DFT results

| compound | space group | theory | volume [Å³/atom] | observed |
|---|---|---|---|---|
| Cu1 Eu1 S3 Sm1 | No. 62 | r2SCAN meta-GGA | 22 | - |
| K2ZrSi2O7 | P21/c | r2SCAN meta-GGA | 14 | volume = 14.20 Å³/atom (diffraction) |